Computed values

## Cu2VO3 [P-1]
r²SCAN+U results
calculated VBM–CBM gap: 0.00 eV

## Ca2Pd2O5 [Pbam]
DFT-r2SCAN results
calculated VBM–CBM gap: 0.86 eV

## Hf2GeN4 [Pnma]
DFT-r2SCAN results
calculated VBM–CBM gap: 1.59 eV

## Li(CF4)2(PF6) [R3]
r²SCAN+rVV10 results
calculated VBM–CBM gap: 8.74 eV

## MnPdSb6 [C2/m]
r²SCAN+rVV10 results
calculated VBM–CBM gap: 0.00 eV

## PbZn2O4 [Imma]
DFT-HSE06 results
calculated VBM–CBM gap: 1.68 eV

## NiCo2SnO6 [P-1]
r²SCAN+U+rVV10 results
calculated VBM–CBM gap: 1.07 eV

## Sc3RhO6 [R3]
DFT-HSE06 results
calculated VBM–CBM gap: 3.86 eV

## CoNi5Si3 [Amm2]
DFT-r2SCAN results
calculated VBM–CBM gap: 0.00 eV

## Bi2O3 [P6_2]
DD-r²SCANH with spin-orbit coupling results
calculated VBM–CBM gap: 3.65 eV
experiment: Bi2O3 (α, monoclinic, P21/c): band gap = 2.8 eV

## alpha-BiB3O6 [C2]
r²SCANh results
calculated VBM–CBM gap: 5.23 eV
experiment: band gap = 4.55 eV (single crystal)

## γ-Ge3N4 [Fd-3m]
DD-r²SCANH with spin-orbit coupling results
calculated VBM–CBM gap: 3.77 eV